First-principles data

r2SCAN predicts that rock-salt ThGe has an E_form of -0.9 eV per atom. PBE0 gives MgIrO4 (space group Cmmm) a total magnetic moment per atom of 0.2 μ_B/atom. r2SCAN gives SrAg3Sb2 (space group P-3m1) an E_form of -0.4 eV per atom. G0W0 from r2SCAN (with r2SCAN's spin-orbit coupling added) gives In2TeSe4 (space group I4/m, no. 87) a theoretical lowest direct energy gap at the G0W0 level including spin–orbit interaction of 2.43 eV and a theoretical difference between the direct and fundamental band gaps (G0W0+SOC) of 0.17 eV. r2SCAN predicts that Tb2PdGe2 (terbium palladium germanide) (space group C2/m, no. 12) (remark: 4f moments left out) has a total magnetic moment per atom of 0.1 μ_B/atom. r2SCAN predicts that Fe3GaSi2 (iron gallium silicide) (space group P6/mmm, no. 191) has a Wulff shape elongation of 1.15, an equilibrium morphology flatness of 1, an area fraction of the dominant facet family in the Wulff shape of 40 %, a mean surface energy of the equilibrium morphology of 1.96 J/m², a formation energy at a particle size of 5 nm of -0.001 eV per atom and a sphericity of the Wulff shape of 0.95. r2SCAN+rVV10 gives La3PtSi3 (lanthanum platinum silicide) (space group Imm2, no. 44) (remark: the magnetic order is undecided) a largest site-resolved magnetic moment of 0.10 Bohr magnetons, a spontaneous magnetization of 0.04 T and a spin polarization ratio at the Fermi energy (absolute value) of 26 %. r2SCAN, with a core hole predicts that Mn3ZnN antiperovskite (element: N) has a mean N 1s BE (with core hole) of 397.76 eV and a range of N 1s core-level binding energies across sites of 0.00 eV. r2SCAN+rVV10 predicts that BaZnAsF (space group P4/nmm, no. 129) has a theoretical density of 5.85 g cm⁻³, an energy relative to competing phases of -30 meV per atom and a crystal binding energy relative to isolated atoms of 4.11 eV per atom. PBEsol gives Pt2HfSi (platinum hafnium silicide) (space group Cmcm, no. 63) a volume per atom of 16 Å³/atom. RPA, on RPBE's structures predicts that the (100) surface of ZrRu3B (space group Pm-3m) has a ΔE_ads of CO at the RPA level of -2.17 eV. As measured, CdSO4 (Pmn21) has a formation enthalpy of -933.2 kJ/mol, or -1.612 eV/atom (powder, standard thermochemical table). r2SCAN+rVV10 predicts that α-cadmium(II) sulfate (space group Pmn2_1, no. 31) has an E_form of -1.6 eV per atom.